r²SCAN run on EuAuIn2 (Cmcm) finished: magnetization M = 1.77 μB per atom
HSE06 run on CuAl(Te1−xSex)2 (x = 0.625) (I-42d), configurationally random alloy finished: band gap from the valence band maximum to the conduction band edge near k = (0.06, 0, 1) = 2.50 eV
r²SCAN+rVV10 run on SbOF3 (P-1), (001) surface, ending in F over F finished: direction-averaged surface stress (tensile positive) = 0.4 N/m
r²SCAN run on MgHf5N6 (C2/m) finished: ΔEf = -1.83 eV atom⁻¹
r²SCAN with HSE06 band edges run on Sr2TeF2 (I4/mmm), La atom occupying a Sr lattice site, in the growth that favours it most finished: E_form (EF at midgap) = -0.05 eV
r²SCAN+rVV10 with HSE06 band edges run on ordered MgTe0.5Se0.5 (Cm), Pm atom occupying a Mg lattice site, site 2a at 0.75 0 0.21 (remark: further charges may be stable) finished: zero-phonon line (ZPL) for hole capture at q = 0 = 2.36 eV, Franck–Condon relaxation energy on hole trapping by the 0 charge state = 0.58 eV, mean phonon energy of the q → q + 1 hole-capture transition with q = 0 = 23 meV, lower limit of the Huang-Rhys parameter for hole capture at q = 0 = 25.6, classical energy barrier for hole capture by multiphonon emission at charge 0 = 1.37 eV, free-to-bound emission peak (radiative hole capture, initial q = 0) = 1.78 eV
r²SCAN+U run on Ba2MnO3 (C2/c), neutral Mn vacancy, Mn-rich finished: change in total magnetic moment = 3 μ_B
r²SCAN run on Ba5Ta4O15 (P-3m1) finished: ΔEf = -3.31 eV atom⁻¹
r²SCAN+U run on Fe2B2O5 (iron(II) pyroborate) (P-1), (10-1) face, O-terminated, with Fe, B and 2 O beneath finished: γ_surf = 0.58 J/m^2
r²SCAN run on SnP2O7 (P-1), (100) surface, ending in 2 O over O finished: position of filled surface states above the valence band edge = 1.20 eV, bulk CBM minus lowest unoccupied surface-state energy = 1.33 eV, direction-averaged surface stress (tensile positive) = 1.3 N/m
HSE06 run on In2GeS4 (Pnma), In on Ge's site finished: trap level Et − Ev (+/0) = 0.57 eV, trap depth Ec − Et (+/0) = 0.72 eV, trap level Et − Ev (0/−) = 0.94 eV, trap depth Ec − Et (0/−) = 0.35 eV
HSE06 run on BaMg2Bi2(10-11) surface (P-3m1), Mg-terminated, with Bi beneath, from the bulk band edges finished: conduction band minimum below the vacuum level = 2.68 eV
r²SCAN with HSE06 band edges run on Sr2Zr3O8 (C2/m), Zr-on-Sr antisite (remark: further charges may be stable) finished: trap level Et − Ev (2+/+) = 4.54 eV, trap depth Ec − Et (2+/+) = 0.96 eV
PBE0 run on α-quartz silicon(IV) oxide (P3221), complex formed by a C atom occupying an O lattice site and a Hf atom occupying a Si lattice site (remark: C_O–Hf_Si(-1) has rearranged away from the named sites) finished: binding energy Eb (> 0 is attractive) for (C(O)–Hf(Si))⁻ from C(O)⁻ + Hf(Si)⁰ = 0.55 eV
r²SCAN+rVV10 run on Ag2TeS3 (Cmc21), (110) surface, ending in 2 S over Ag, from the bulk band edges finished: IP = 5.49 eV
r²SCAN+rVV10 run on BaCaMgSbAs(010) surface (Cmc21), Ba-terminated, with Sb beneath finished: position of filled surface states above the valence band edge = 0.12 eV, direction-averaged surface stress (tensile positive) = 0.4 N/m
DD-RSH-CAM run on Al4SnO7 (Pmn21), In atom occupying a Sn lattice site finished: trap level Et − Ev (+/0) = 1.70 eV, trap depth Ec − Et (+/0) = 4.52 eV, trap level Et − Ev (0/−) = 3.45 eV, trap depth Ec − Et (0/−) = 2.77 eV
r²SCAN+U+rVV10 run on CsNiCl3 (caesium nickel chloride) (P63/mmc), (21-30) face, Cl-terminated, with Cl, Cs and Cl beneath finished: atom-projected moment m of the Ni atoms closest to the surface = 1.67 μ_B
r²SCAN run on BN (boron nitride), Ti diffusing interstitially, zinc-blende, +2 charge state (remark: this method missed its lab check) finished: three-dimensional diffusion barrier = 1.13 eV
r²SCAN run on monoclinic HfO2 (P21/c), Ca on Hf's site next to Ca on Hf's site (remark: the host may rearrange around Ca_Hf–Ca_Hf(-2)) finished: metastable trap level Et − Ev (2−/3−) = 1.49 eV
r²SCAN run on Y2GeO5 (yttrium oxyorthogermanate) (C2/c), Ge/Y site exchange, charge: 0 finished: formation energy of a pair of neighbouring anti-site defects = 3.34 eV
HSE06 run on Sr8N4S (F-43m), (311) surface, ending in half a plane of Sr over N, 2 Sr, Sr and Sr, from the bulk band edges finished: IP = 2.44 eV
r²SCAN run on Ba4CaMg(101) surface (P4/mmm), Ba-terminated, with Ba beneath finished: work function φ = 2.45 eV
r²SCAN+rVV10 run on C11H10Cl2CuIN2S2 (P-1), (010) surface, ending in H over S, C and CHS finished: γ_surf = 0.10 J/m^2
r²SCAN run on YAlCO (P63mc), (11-20) surface, ending in YAlCO over YAlCO finished: displacement of surface aluminum atoms away from the middle of the slab = -0.43 angstrom, displacement of surface oxygen atoms away from the middle of the slab = -0.03 angstrom, displacement of surface yttrium atoms away from the middle of the slab = 0.00 angstrom, displacement of surface carbon atoms away from the middle of the slab = -0.21 angstrom
r²SCAN run on ScPtGa2(010) surface (Cmcm), Sc-terminated, with 2 Ga beneath finished: γ_surf = 1.41 J/m^2
r²SCAN run on L21 Co2FeSi, single bismuth impurity atom (remark: it replaces Si) finished: heat of solution ΔH_sol at the solubility limit = 3.21 eV, ΔV on adding the solute = 14.1 Å³ per solute atom
HSE06 run on GaAs (gallium monoarsenide), complex formed by a S atom occupying an As lattice site and a S atom occupying an As lattice site (remark: the host may rearrange around S_As–S_As(0)) finished: binding energy Eb (> 0 is attractive) for (S(As)–S(As))⁰ from S(As)⁺ + S(As)⁺ + 2 e⁻ = 0.12 eV
HSE06 run on CdxZn1−xSe (x = 0.114) (P63mc), configurationally random alloy finished: theoretical energy gap including spin-orbit interaction = 2.25 eV, theoretical band gap bowing parameter = 0.44 eV
r²SCAN with HSE06 band edges run on CuAuGa2O4 (P-6m2), Cu vacancy, in the growth that favours it most finished: E_form (EF at midgap) = 0.23 eV
r²SCAN+rVV10 run on wurtzite zinc telluride finished: theoretical smallest valence-to-conduction band separation at the same k-point = 1.88 eV, theoretical energy gap including spin-orbit interaction = 1.60 eV; vs experimental value: ZnTe (P63mc): band gap 2.3 eV (nanostructure, micro-photoluminescence of single nanowires at room temperature)
r²SCAN+rVV10 with HSE06 band edges run on ordered CuGa0.5Al0.5Te2 (I-4), Cu vacancy, site 2c at 0 0.5 0.25, in the growth that favours it most finished: defect formation energy ΔHD,q (q = 0, EF = EV) = 0.42 eV, defect formation energy ΔHD,q (q = -1, EF = EV) = 0.46 eV